Computed values

1. rutile NbO2 in P42/mnm: PBEsol volume 11.6 Å³ per atom; vs measured: NbO2 (I41/a): volume 11.72 Å³/atom (diffraction)
2. KLaTi$_{2}$O$_{6}$ in I$\bar{4}$2m, No. 121: PBEsol lowest optical phonon at the zone centre (negative if imaginary) -45.96 cm⁻¹, mean electronic relative permittivity 6.695, long-wavelength refractive index (mean over directions) 2.587
3. Cd2SeTe in P-4m2: PET-MAD-S 1.6+D3(BJ) (machine-learned potential) volume 31.4 Å³ per atom
4. ordered InSe$_{0.5}$S$_{0.5}$, two-dimensional (2D) nanosheet: PBE (remark: doubtful) ionization energy 6.23 eV
5. ordered W$_{0.5}$Mo$_{0.5}$O$_{3}$ in Pmc2$_{1}$, No. 26, +1% isotropic strain within the (001) plane: vdW-DF-C09 hole mass (harmonic mean over directions) 1.737 m_e
6. Ga2AlAs3 in Imm2, on the lattice of Ga2AlP3: PET-OMat-S (machine-learned potential) (remark: without LO-TO splitting) highest zone-center phonon 403 cm⁻¹
7. HgCdTe2 in P-4m2: PET-OMat-S+D3(BJ) (machine-learned potential) formation energy -0.21 eV per atom
8. In$_{2}$AlAs$_{2}$Sb in I$\bar{4}$m2, No. 119: PBE elastic constant C44 32.02 GPa, Poisson's ratio (Hill average) 0.278, Vickers hardness (empirical estimate) 3.838 GPa, longitudinal speed of sound in a polycrystal 4.083 km/s, transverse speed of sound in a polycrystal 2.264 km/s, elastic Debye temperature 243.0 K
9. ordered In$_{0.125}$Ga$_{0.875}$Te$_{0.375}$Se$_{0.625}$ in P3m1, No. 156, under +2.25% shear between [11$\bar{2}$0] and [0001]: PBE+D3(BJ) mean distance to the nearest neighbour 2.530 Å, shortest distance from In to its first shell of neighbours 2.618 Å, longest distance from In to its first shell of neighbours 2.636 Å
10. ordered In$_{0.25}$Ga$_{0.75}$Te in P3m1, No. 156, +1% isotropic strain within the (0001) plane: PBE+D3(BJ) calculated band gap 0.00 eV
11. HfZr3O8 in Pm, +2.4% biaxial strain in the (001) plane, other dimensions held: HSE06@PBE calculated smallest direct gap 6.322 eV
12. Ba$_{3}$SeTe$_{2}$ in P$\bar{6}$m2, No. 187, lattice fixed to that of Pb$_{3}$SeTe$_{2}$: PBEsol bulk modulus 79 GPa
13. ScPb2TaO6 in Amm2: SevenNet-0+D3(BJ) (machine-learned potential) volume 13.9 Å³ per atom
14. LiCdPO4 in I-4, -1.6% biaxial strain in the (110) plane: PBE volume 13.6 Å³ per atom; vs measured: unstrained LiCdPO4 (Pna21): volume 11.54 Å³/atom (diffraction)
15. LiMgGa2 in P2/m: r2SCAN (remark: doubtful) lattice constant a 4.908 Å, lattice constant b 6.006 Å, mean distance from the Mg site to its 12 nearest neighbours 2.944 Å
16. LiSbNF in R3m, No. 160: PBE+D3(BJ) volume 14.2 Å³ per atom
17. TaWRh$_{3}$Cu in R3m, No. 160: MACE-MPA-0 (machine-learned potential) volume 14.8 Å³ per atom
18. IrNiSi in F$\bar{4}$3m, No. 216: LDA (remark: without LO-TO splitting) highest zone-center phonon 270 cm⁻¹
19. TaNb2CN2 in Immm, -1.5% biaxial strain in the (001) plane: PBEsol volume 10.5 Å³ per atom
20. AuBiSe$_{2}$ in P3m1, No. 156, external pressure of 2 GPa: PBE density of states within about 0.2 eV of the Fermi level 0.171 states/eV per atom
21. SnMoTe4 in P2/m: r2SCAN+rVV10 volume 29.0 Å³ per atom
22. TaN in P-62m, +2% biaxial strain in the (0001) plane: PBEsol energy relative to the unstrained cell 18.30 meV/atom, mean in-plane stress, positive in tension 12.99 GPa
23. 2H-indium arsenide: r2SCAN+SOC (remark: doubtful: the gap is so narrow that the bands may be crossed or inverted) calculated smallest direct gap 0.110 eV; vs measured: InAs (wurtzite, P63mc): band gap 0.48 eV (nanostructure, 10 K, polarized photocurrent spectroscopy)
24. ordered Sc$_{0.5}$Al$_{0.25}$In$_{0.25}$N in Pmm2, No. 25: PBE electron effective mass 0.56 electron masses
25. InAl2NP2 in P3m1: PBE lowest optical phonon at the zone centre (negative if imaginary) 62.53 cm⁻¹
26. SrCaHfIrO$_{6}$ in I$\bar{4}$, No. 82, uniaxial ε_[100] = +2.25%, ε$_{⊥}$ = 0: PBEsol mean distance to the nearest neighbour 2.111 Å, shortest distance from O to its first shell of neighbours 1.989 Å, longest distance from O to its first shell of neighbours 2.061 Å
27. RbNa$_{5}$S$_{6}$ in Amm2, No. 38: PBE calculated band gap 0.81 eV
28. Ir2TlPb2 in P-3m1: PET-OMat-S (machine-learned potential) volume 22.6 Å³ per atom
29. Be$_{2}$YN$_{2}$Cl in P$\bar{6}$m2, No. 187, -0.8% isotropic strain within the (0001) plane: PBE volume 11.7 Å³ per atom
30. BeO (beryllium oxide) in P4$_{2}$/mnm, No. 136, +1% isotropic strain within the (001) plane: PBE lowest optical phonon at the zone centre (negative if imaginary) 191.5 cm⁻¹, mean electronic relative permittivity 3.021; vs measured: unstrained BeO (P63mc): electronic permittivity 2.9 (from n squared)
31. Co5Pd3 in C2/m, -4.5% uniaxial strain along [010], other dimensions held: MEAM (force field) energy relative to the unstrained cell 33.52 meV/atom, uniaxial stress, positive in tension -20.26 GPa
32. YAl$_{3}$O$_{6}$ in R3, No. 146, lattice fixed to that of InAl$_{3}$O$_{6}$: PBEsol calculated smallest direct gap 5.299 eV